Computed values

tetragonal ordered Hf$_{0.25}$Zr$_{0.75}$O$_{2}$ (#115), uniaxially strained by +2.4% along [110] by DFT-r2SCAN → average lateral strain -0.436 %
Hg2Zn5S6Te (R3m) by Stillinger-Weber (force field) → bulk elastic modulus 96 GPa
WSeTe (P63mc), +0.75% biaxial strain in the (0001) plane by r²SCAN+D3(BJ) → calculated direct band gap 1.311 eV
cubic perovskite CaSnO$_{3}$ (#221), at p = 4 GPa by DFT-r2SCAN → length of lattice vector a 3.994 angstrom, ρ$_{calc}$ 5.390 g/cm³, ⟨d$_{NN}$⟩ 2.162 angstrom, mean distance d$_{avg}$ of the 12 nearest atoms from the Ca site 2.824 angstrom [measured: CaSnO3 (Pm-3m) at ambient pressure: a = 3.8 Å (diffraction); CaSnO3 (perovskite type, Pnma) at ambient pressure: density = 5.572 g/cm³ (X-ray cell volume)]